We ran r²SCAN on NiAg3In2 in P-3m1 and found that its ΔHf is 0.0 eV atom⁻¹.

When chalcopyrite zinc tin diphosphide is calculated with B1WC, the calculated direct gap Eg,dir is 1.675 eV. As measured, it has a band gap of 1.45 eV (298 K).

When MnAl in Pm-3m is calculated with optB88-vdW+SOC, the N(E) within ~0.2 eV of EF is 1.165 states/eV per atom, the maximum local spin moment is 1.946 Bohr magnetons and the largest magnitude of the atomic orbital moment μL is 0.044 Bohr magnetons. Experiment gives MnAl (τ, P4/mmm) an ordered moment of 1.94 μB (for Mn).

When YHfPtPd intermetallic in F-43m, No. 216 is calculated with vdW-DF2, the ΔHf is -0.9 eV atom⁻¹.

When CuGe2As3 in Imm2 is calculated with PBEsol, the V/N is 22 Å^3/atom.

We ran HSE12s on rock-salt SrO in Fm-3m (+2.4% biaxial strain in the (110) plane) and found that its calculated direct gap Eg,dir is 5.093 eV. When unstrained SrO (NaCl structure, Fm-3m) is measured, the smallest direct gap is 5.79 eV (2 K, at X).

We ran r²SCAN on Pt8PdAu3 intermetallic in C2/m, No. 12 and found that its longitudinal acoustic velocity (polycrystalline average) is 3.814 km s⁻¹, its aggregate shear-wave velocity VS is 1.519 km s⁻¹ and its Debye temperature from elastic constants is 204.2 K.

We ran MS-B86bl on YLuZrP3 (yttrium lutetium zirconium phosphide) in Cmcm, No. 63 and found that its N(E) within ~0.4 eV of EF is 0.259 states/eV per atom.

When Li4S6SiSn in Cm, No. 8 is calculated with HSE06, the lowest zone-center optical phonon frequency (negative if imaginary) is 82.52 cm⁻¹.

We ran r²SCAN on CaNi2Cd in R-3m and found that its N(E) within ~0.2 eV of EF is 0.524 states/eV per atom and its mean Fermi speed is 5.130 10⁵ m/s.

We ran HSE06 on CaMgGe (calcium magnesium germanide) in F-43m, No. 216 (remark: doubtful: it includes the strain energy of another functional's geometry) and found that its ΔHf is -0.5 eV atom⁻¹.

We ran WC on NaLi2BiBr6 (sodium lithium bismuth bromide) in R3, No. 146 (remark: without LO-TO splitting) and found that its maximum zone-center phonon frequency (no LO-TO splitting) is 268 cm⁻¹.

We ran HSE06 on Ni8Sn intermetallic in I4/mmm, No. 139 (remark: doubtful: it relaxed to a cell whose proportions differ from the given one's by over 8%) and found that its calculated band gap Eg is 0.0 eV.

When TiS2 (titanium disulphide) in P42/mnm, No. 136 (at 6 GPa) is calculated with GFN1-xTB (tight binding), the V/N is 17 Å^3/atom. In experiments on TiS2 (C2/m) at ambient pressure, the volume is 39.12 Å³/atom (diffraction).

We ran HSE06+BSE on wolframite-type scandium orthoniobate ((001)-plane biaxial strain: +3%) and found that its EB of the lowest-lying direct exciton is 0.639 eV, its excitation energy of the lowest-lying bright excitonic state is 4.560 eV and its index of refraction at 589 nm (excitons included) is 2.342.

We ran MS-PBEl on W5Au intermetallic in Cmmm, No. 65 and found that its V/N is 16 Å^3/atom.

We ran PBEsol on BiTeF in P63mc and found that its compression modulus is 28 GPa.

We ran r²SCAN on KTaAs2 (potassium tantalum arsenide) in I-42d, No. 122 (remark: without LO-TO splitting) and found that its maximum zone-center phonon frequency (no LO-TO splitting) is 300 cm⁻¹.

We ran PBEsol on AsGe4Li2Sb5 in Cm, No. 8 (remark: without LO-TO splitting) and found that its maximum zone-center phonon frequency (no LO-TO splitting) is 452 cm⁻¹.

When Sc3OsRuAu intermetallic in I4/mmm, No. 139 is calculated with vdW-DF2 (remark: doubtful: it includes the strain energy of another functional's geometry), the ΔHf is -0.7 eV atom⁻¹.

When SrPdCd in P-6m2 is calculated with BLYP (remark: doubtful), the mean Fermi speed is 6.262 10⁵ m/s.

When Rb2Pd3Se4 (rubidium palladium selenide) in Fmmm, No. 69 is calculated with rev-vdW-DF2, the lowest zone-center optical phonon frequency (negative if imaginary) is 54.99 cm⁻¹.

When AsCdGaSe in R3m, No. 160 (fixed CdInAsSe cell) is calculated with LDA, the lowest zone-center optical phonon frequency (negative if imaginary) is 50.72 cm⁻¹.

When ClLuO4Sb2 in P4/mmm, No. 123 ((100)-plane biaxial strain: +1.6%) is calculated with MS0, the V/N is 16 Å^3/atom.

We ran r²SCAN on Cr3PtN in Pm-3m and found that its N(E) within ~0.4 eV of EF is 1.219 states/eV per atom.

We ran LDA on PdAlSb in F-43m (remark: without LO-TO splitting) and found that its maximum zone-center phonon frequency (no LO-TO splitting) is 211 cm⁻¹.

We ran r²SCAN on rhombohedral germanium(II) telluride (uniaxial strain ∥ [1-100]: +0.5%) and found that its calculated direct gap Eg,dir is 0.853 eV.

When Ag3VTe4 (silver vanadium telluride) in P-43m, No. 215 is calculated with HSE06, the calculated direct gap Eg,dir is 1.475 eV.

We ran r²SCAN on Ge4Si3Ta in R3m, No. 160 and found that its N(E) within ~0.2 eV of EF is 0.497 states/eV per atom.

We ran vdW-DF2 on Ga2In2PSb3 in P3m1, No. 156 (uniaxial strain ∥ [0001]: +1.6%) and found that its strain-induced change in total energy is 1.787 meV/atom and its axial stress under uniaxial loading (tensile positive) is 1.070 GPa.

We ran PET-OMAD-S (machine-learned potential) on L12 Pd3Sn and found that its polycrystalline shear modulus in the Voigt-Reuss-Hill approximation is 63.54 GPa, its Young's modulus (Voigt–Reuss–Hill average) is 169.4 GPa, its C11 is 235.3 GPa, its C12 is 136.1 GPa, its C44 is 75.03 GPa and its Poisson's ratio (Hill) is 0.333.

We ran r²SCAN on Y2PdTe in R-3m and found that its ρ is 6.305 g/cc, its average nearest-neighbor distance is 2.938 angstrom, its a-axis lattice constant is 4.145 angstrom, its lattice parameter c is 21.86 angstrom and its Pd-site bond length averaged over the 6 nearest neighbours is 2.861 angstrom.